Calculated properties

tetragonal La2Pt3InSi4 in #115 by r2SCAN -> V/N 19.1 Å^3/atom
trigonal KGd(SeO4)2 in #164 by r2SCAN -> V/N 17.7 Å^3/atom
tetragonal Cu2MnAlSe4 in #121 by r2SCAN -> V/N 22.0 Å^3/atom
tetragonal MoNi2Si2 in #127 by r2SCAN -> V/N 11.8 Å^3/atom
trigonal RbCoZnH6 in #149 by r2SCAN -> V/N 11.4 Å^3/atom
trigonal K3Bi2PaO9 in #164 by r2SCAN -> V/N 15.2 Å^3/atom
trigonal Cs2TbHoS4 in #164 by r2SCAN+rVV10 -> V/N 28.4 Å^3/atom
monoclinic C7H4Cl4FGaO in #11 by r2SCAN+rVV10 -> V/N 15.5 Å^3/atom [experiment: volume 16.12 Å³/atom (123 K, diffraction)]
trigonal PaPuMoO6 in #163 by r2SCAN -> V/N 14.3 Å^3/atom
monoclinic Ag7In4Ga in #12 by r2SCAN -> V/N 19.6 Å^3/atom
orthorhombic CaMg5In6 in #71 by r2SCAN -> V/N 23.6 Å^3/atom
monoclinic NiH3IO6·6H2O in #7 by r2SCAN+rVV10 -> V/N 7.8 Å^3/atom
Ti2CrPtN in P4/mmm by r2SCAN -> V/N 13.1 Å^3/atom
La6GeTe5 in C2/m by r2SCAN+rVV10 -> V/N 33.3 Å^3/atom
orthorhombic La5P4S in #71 by r2SCAN+rVV10 -> V/N 27.2 Å^3/atom
orthorhombic RhCmO3 in #62 by r2SCAN -> V/N 12.1 Å^3/atom
ZrTi4Ni2 in Cmmm by r2SCAN -> V/N 16.3 Å^3/atom
trigonal FrNaIn2Bi2 in #164 by r2SCAN+rVV10 -> V/N 36.3 Å^3/atom
hexagonal Y3TiBi5 in #193 by r2SCAN+rVV10 -> V/N 27.0 Å^3/atom
rhombohedral Rh3IrB3 in #148 by r2SCAN -> V/N 11.0 Å^3/atom
monoclinic Cs2Ca2US6 in #12 by r2SCAN+rVV10 -> V/N 30.9 Å^3/atom
Rh4IrAl5 in P4/mmm by r2SCAN -> V/N 13.2 Å^3/atom
InSeI in P3m1 by r2SCAN+rVV10 -> V/N 31.1 Å^3/atom [experiment: InSeI (I41/a): volume 36.45 Å³/atom (diffraction)]
hexagonal AlCm3TiS7 in #173 by r2SCAN -> V/N 21.6 Å^3/atom
orthorhombic CoPt6Zn5 in #71 by r2SCAN -> V/N 14.1 Å^3/atom
La7CoBr12 in R-3 by r2SCAN+rVV10 -> V/N 34.2 Å^3/atom
tetragonal LaMgRh2 in #123 by r2SCAN -> V/N 18.7 Å^3/atom
orthorhombic YPd5Si2 in #71 by r2SCAN -> V/N 16.3 Å^3/atom
orthorhombic Ti3Zn2Sn in #65 by r2SCAN -> V/N 16.8 Å^3/atom
orthorhombic TlYHgS3 in #63 by r2SCAN+rVV10 -> V/N 26.0 Å^3/atom
Li2CaGeSe4 in I-42m by r2SCAN -> V/N 23.1 Å^3/atom
monoclinic Cs3CrO4 in #5 by r2SCAN+U -> V/N 23.7 Å^3/atom